Q: What does rev-vdW-DF2 give for NbTaS₂Se₂ (P3m1, No. 156) (+3% biaxial strain in the (0001) plane)?
A: The volume is 21.8 Å³/atom.

Q: What does DFT-PBEsol give for AgInCr₄Se₈ (F-43m, No. 216) (-1.5% biaxial strain in the (111) plane)?
A: The total magnetic moment per atom is 0.85 μB per atom.

Task: estimate the DFT-PBEsol result for Ti₄GeSi₇ (C2, No. 5) (-2.4% uniaxial strain along [010]).
Answer: largest Si–ligand distance in the first coordination shell 3.189 Å and average strain perpendicular to the loading direction 0.165 %

Q: What does SevenNet-l3i5 (machine-learned potential) give for HfTi₃O₈ (Cm, No. 8)?
A: The formation energy from the elements is -3.16 eV/atom.

Task: estimate the DFT (LDA) result for GeSb2Se2Te2 (R-3m) (-3% biaxial strain in the (0001) plane).
Answer: volume 25.5 Å³/atom

Q: What does revPBE give for SrHfP₂ (R-3m, No. 166) (at 1 GPa) (remark: without LO-TO splitting)?
A: The highest Γ-point phonon frequency is 322 cm-1.

Q: What does MACE-MPA-0 (machine-learned potential) give for In₂Ga₃As₅ (I-4m2, No. 119)?
A: The volume is 26.1 Å³/atom.

Q: What does DFT-HSE06 give for SmSI-type hafnium nitride chloride?
A: The computed smallest valence-to-conduction band gap at the same k-point is 3.697 eV.
Experiment gives it a smallest direct gap of 4.0 eV (powder, optical spectroscopy).

Task: estimate the PET-MAD-S 1.6 (machine-learned potential) result for HfZrVN₃ (P3m1, No. 156) (+2.25% shear strain between [11-20] and [0001]).
Answer: strain energy per atom 3.018 meV atom⁻¹ and shear stress σ_s 3.999 GPa

Task: estimate the DFT-PBEsol result for MgZnO₂ (R3m, No. 160) (+1.6% biaxial strain in the (0001) plane).
Answer: lattice parameter a 3.286 Å, unit-cell parameter c 15.52 Å, mass per unit volume 4.176 g cm⁻³, average nearest-neighbour interatomic distance 1.980 Å, shortest center-to-vertex distance in the O coordination polyhedron 1.977 Å and largest O–ligand distance in the first coordination shell 2.001 Å

Q: What does DFT-PBEsol give for a sheet of InGaSe2?
A: The average nearest-neighbour interatomic distance is 2.554 Å, the z_max − z_min of the atomic positions is 5.095 Å, the lattice parameter a is 3.862 Å and the Se-site bond length averaged over the 3 nearest neighbours is 2.556 Å.

Task: estimate the Stillinger-Weber (force field) result for Zn₃SSe₂ (P3m1, No. 156) (+1% uniaxial strain along [1-100], other dimensions held).
Answer: strain energy per atom 0.781 meV atom⁻¹ and uniaxial stress (tension positive) 1.147 GPa

Task: estimate the DFT (LDA) result for WZ indium arsenide (+3% biaxial strain in the (0001) plane, other dimensions held) (remark: without LO-TO splitting).
Answer: highest Γ-point phonon frequency 196 cm-1
As measured, InAs (P63mc) has a highest zone-centre phonon of 217.2 cm⁻¹ (nanostructure, 78 K, Raman scattering).

Q: What does PET-MAD-S 1.6 (machine-learned potential) give for alpha-Ga2O3 (R-3c)?
A: The volume is 9.7 Å³/atom.
In experiments on Ga2O3 (C2/m), the volume is 10.44 Å³/atom (273 K, diffraction).

Task: estimate the PET-OMAD-S (machine-learned potential) result for SrRu₂PbO₆ (P4/mmm, No. 123) (at 2 GPa).
Answer: volume 11.9 Å³/atom

Q: What does rev-vdW-DF2 give for TaNb₄CN₄ (Amm2, No. 38)?
A: The volume is 11.1 Å³/atom.

Q: What does DFT-PBEsol give for In₂GaPAs₂ (P3m1, No. 156) (+2% uniaxial strain along [0001])?
A: The lattice parameter a is 4.138 Å, the unit-cell parameter c is 10.41 Å, the mass per unit volume is 5.165 g cm⁻³, the average nearest-neighbour interatomic distance is 2.522 Å, the shortest center-to-vertex distance in the In coordination polyhedron is 2.552 Å and the largest In–ligand distance in the first coordination shell is 2.670 Å.

Task: estimate the PET-OMat-S (machine-learned potential) result for VNiAg (Imm2, No. 44).
Answer: formation energy from the elements 0.17 eV/atom

Q: What does DFT-r2SCAN give for KFeSSe (Cc, No. 9) (+3.6% biaxial strain in the (001) plane) (remark: not the ground state)?
A: The total magnetic moment per atom is 0.75 μB per atom.

Task: estimate the SevenNet-0 (machine-learned potential) result for HfGeO₄ (hafnium germanate) (Cmmm, No. 65) (remark: without LO-TO splitting).
Answer: highest Γ-point phonon frequency 767 cm-1

Q: What does DFT-PBEsol give for MoNb₂CN₂ (P3m1, No. 156)?
A: The volume is 10.5 Å³/atom.

Q: What does SevenNet-l3i5 (machine-learned potential) give for HfZrO₄ (HZO) (I4₁/a, No. 88) (+3% biaxial strain in the (001) plane)?
A: The volume is 12.1 Å³/atom.

Task: estimate the DFT-PBEsol result for In₂AlP₃ (P3m1, No. 156).
Answer: volume 23.7 Å³/atom

Task: estimate the GW (G0W0@PBE) result for Ge₂Si (P3m1, No. 156).
Answer: computed band gap 0.92 eV